| formula | space group | case | experimental value | method | remark | result |
|---|---|---|---|---|---|---|
| CuLaPO | R-3m | - | - | GGA-PBEsol | - | calculated energy band gap 0.0 eV |
| Cd2SeTe | P-4m2 | - | - | r²SCAN | - | B0 46 GPa |
| C16H11ClO | P1 | +1.5% [010] uniaxial strain | - | PET-OMat-S+D3(BJ) (machine-learned potential) | - | energy relative to the unstrained structure 0.125 meV atom⁻¹; σ (uniaxial, tension positive) 0.126 GPa |
| AlCuFe | P4/nmm | uudd state | - | HSE | - | magnetization M 0.0 Bohr magnetons per atom |
| Ga2In4Se5S | P3m1 | at p = 8 GPa | - | HSE06+D3 | - | volume per atom 23 A^3/atom |
| InLi2ICl2 | I-42m | - | - | rMS-RPBEl | - | E_f -1.2 eV/atom |
| CdAg2GeTe4 | I-42m | -1.5% [100] uniaxial strain | - | r²SCAN | - | energy relative to the unstrained structure 0.577 meV atom⁻¹; σ (uniaxial, tension positive) -0.362 GPa |
| Cu2SiSe3 | Cc | (100) biaxial strain, ε = +4.5% | - | r²SCAN | - | volume per atom 22 A^3/atom |
| Co8MoWTi2 | P3m1 | at p = 6 GPa | - | r²SCAN | - | magnetization M 0.9 Bohr magnetons per atom |
| Fe3SrBa2O9 | P-3m1 | +1.5% [11-20]/[1-100] shear strain | - | HISS | doubtful: the cells may differ in a second way, such as a distortion that only some of them made, so their differences needn't come from the stated change | max. atomic spin moment ms 3.769 μB |
| InB3NP3 | Pm | at p = 9 GPa | - | r²SCAN | - | volume per atom 12 A^3/atom |
| Al3NiPd2Zr3 | P-62m | - | - | r²SCAN | - | volume per atom 17 A^3/atom |
| ScNaS2 | R-3m | - | - | GGA-PBEsol | - | lowest q = 0 optical phonon frequency ν_opt (minus sign if imaginary) 142.3 cm^-1; mean high-frequency relative permittivity 6.276; long-wavelength refractive index n∞ averaged over polarisation directions 2.505; double refraction (ne − no) -0.484 |
| NbTa | Pmm2 | - | NbTa (alloy, Im-3m): Debye temperature 239 K (calorimetric, T³ term of normal-state heat capacity) | GGA-PBEsol | - | Debye temperature from elastic wave velocities 266.7 K |
| NbMnCdZnO6 | P1 | antiferromagnetic order between adjacent (001) planes | - | HSE | - | max. atomic spin moment ms 3.746 μB |
| YAg5Al2 | I4/mmm | - | - | GGA-PBEsol | - | volume per atom 18 A^3/atom |
| Au3AsSe4 | P-43m | - | - | BEEF-vdW | - | B0 52 GPa |
| V6PdPtSi4 | Pm | -3% [010] uniaxial strain | - | mBEEF | - | density of states within about 0.4 eV of the Fermi energy 0.700 states/eV per atom |
| CdAs2 | I4_122 | (100) biaxial strain, ε = +0.8% | unstrained CdAs2 (I4122): electron mass 0.2 m_e | HLE17 | doubtful | conduction-band effective mass 0.11 m₀ |
| B2 TiPt | Pm-3m | - | - | GGA-PBEsol | - | density of states within about 0.2 eV of the Fermi energy 1.359 states/eV per atom; mean Fermi velocity ⟨vF⟩ 4.073 10⁵ m/s; relative energy E_rel (reference: Pmma structure) 166.9 meV atom⁻¹ |
| Cu13Pd2 | P-1 | (001) biaxial strain, ε = -1.5% | - | MEAM (force field) | - | energy relative to the unstrained structure 3.025 meV atom⁻¹; average in-plane stress (tensile positive) -2.767 GPa |
| Ca3N2 | R-3c | - | Ca3N2 (α, anti-bixbyite, Ia-3): band gap 1.55 eV | r2SCANh | - | calculated direct gap Eg,dir 1.904 eV |
| Sc4InN5 | I4/m | - | - | MACE-MPA-0 (machine-learned potential) | without LO-TO splitting | highest Γ-point phonon frequency 533 cm^-1 |
| Ta2PbBaS6 | P4/mmm | - | - | r²SCAN | - | calculated density 6.600 g/cm3; average distance from each atom to its closest neighbor 2.612 Å; a-axis lattice constant 4.843 Å; c 9.644 Å; mean distance d_avg of the 2 nearest atoms from the S site 2.418 Å |